According to PBE0@PBE, a (110) slab of cubic CsO$_{4}$Cl (11.4 Å film) (remark: doubtful: the cells may differ in a second way, such as a distortion that only some of them made, so their differences needn't come from the stated change) has a calculated band gap of 7.55 eV.

According to revPBE, the (110) surface of VPtSi in F-43m (10.2 Å film) (remark: doubtful) has a calculated band gap of 0.00 eV.

According to PBE, Cd$_{3}$ZnTe$_{2}$Se$_{2}$ in Cmm2 has a calculated band gap of 0.43 eV.

Measurements on GaN (F-43m) find a band gap of 3.3 eV (zincblende, 0 K, direct). According to mBJ, zinc-blende GaN in F-43m has a calculated band gap of 2.91 eV.

In experiments on bulk MgSe (zincblende, F-43m), the band gap is 4.0 eV. At the r2SCAN+D3(BJ) level, a (10$\bar{1}$0) slab of B4 MgSe (18.3 Å film) shows a calculated band gap of 3.20 eV.

At the PBEsol level, a (010) slab of CdZn$_{4}$S$_{4}$Te in R3m (6.0 Å film) shows a calculated band gap of 2.07 eV.

Measurements on InTe (P63/mmc) find a band gap of 2.1 eV (film, 1 layer, scanning tunnelling spectroscopy). At the HSE06@PBE level, an ultrathin sheet of InTe in R3m (3 layers) shows a calculated band gap of 1.15 eV.

According to AM05, Ge2STe in Cm has a calculated band gap of 0.40 eV.

At the PBEsol level, TaNbCN in R3m shows a calculated band gap of 0.00 eV.

According to PBE0@PBE, Na$_{2}$TaNbO$_{6}$ in R$\bar{3}$ has a calculated band gap of 4.80 eV.

According to HSE06@PBE, a (11$\bar{2}$0) slab of MgZnSe$_{2}$ in P3m1 (8.2 Å film) has a calculated band gap of 3.38 eV.

Measurements on bulk InP (F-43m) find a band gap of 1.3 eV (300 K). At the PBE level, the (110) surface of zinc-blende InP in F-43m (10.5 Å film) shows a calculated band gap of 1.05 eV.

According to PBE, Ni$_{4}$AgCuSnSb in I$\bar{4}$m2 has a calculated band gap of 0.00 eV.

At the r2SCAN0 level, Ga$_{3}$AsP$_{2}$ in Cc shows a calculated band gap of 3.01 eV.

At the PBE0@PBE level, Na3BaSr2P3 in Amm2 shows a calculated band gap of 2.70 eV.

When NaYS2 (R-3m) is measured, the band gap is 4.01 eV (doped, band edge in photoluminescence excitation). According to HSE06@PBE, a (11$\bar{2}$0) slab of NaYS$_{2}$ in R$\bar{3}$m (3.9 Å film) has a calculated band gap of 4.15 eV.

According to HSE06@PBE, a (111) slab of cubic SrF$_{2}$ in Fm$\bar{3}$m (13.3 Å film) has a calculated band gap of 8.49 eV.

At the LDA level, BiAuO3 in Ama2 shows a calculated band gap of 0.78 eV.

At the HSE06 level, CdHgTe$_{2}$ in P$\bar{4}$m2 shows a calculated band gap of 0.60 eV.

At the HSE06 level, MgZn2S3 in P3m1 shows a calculated band gap of 3.61 eV.

At the r2SCANh level, Au$_{4}$PbGe in I$\bar{4}$m2 shows a calculated band gap of 0.00 eV.

According to HSEsol, a (11$\bar{2}$0) slab of Al$_{3}$NPAs in P3m1 (3.7 Å film) has a calculated band gap of 2.42 eV.

According to PBE0@PBE, Al$_{4}$As$_{3}$P in Cm has a calculated band gap of 3.02 eV.

In the lab, bulk BP (adamantine, F-43m) shows a band gap of 2.0 eV (300 K). According to HSEsol, an ultrathin sheet of BP in P6$_{3}$/mmc (1 layer) has a calculated band gap of 1.34 eV.

At the PBEsol level, a (11$\bar{2}$0) slab of BaSrNF in R3m (3.8 Å film) shows a calculated band gap of 0.57 eV.

According to r2SCAN, Sn$_{2}$SiGeO$_{8}$ in Immm has a calculated band gap of 2.28 eV.

According to PBEsol, an ultrathin sheet of InS has a calculated band gap of 1.64 eV.

At the HSE06@PBE level, a (11$\bar{2}$0) slab of MgZnTe$_{2}$ in P3m1 (4.4 Å film) shows a calculated band gap of 3.61 eV.

At the PBE level, ScZnInO$_{4}$ in R3m shows a calculated band gap of 1.88 eV.

At the r2SCAN level, the (11-20) surface of LuScNi2Sb2 in R3m (8.6 Å film) (remark: doubtful: the gap is so narrow that the bands may be crossed or inverted) shows a calculated band gap of 0.13 eV.

At the HSEsol level, a (11$\bar{2}$0) slab of Sc$_{3}$AlN$_{4}$ in R$\bar{3}$m (7.8 Å film) (remark: doubtful: the step to a band edge, which was taken from another method's bands, may not hold here) shows a calculated band gap of 1.19 eV.

At the r2SCAN level, the (110) surface of HfTiGe2Si2 in F222 (10.7 Å film) shows a calculated band gap of 0.00 eV.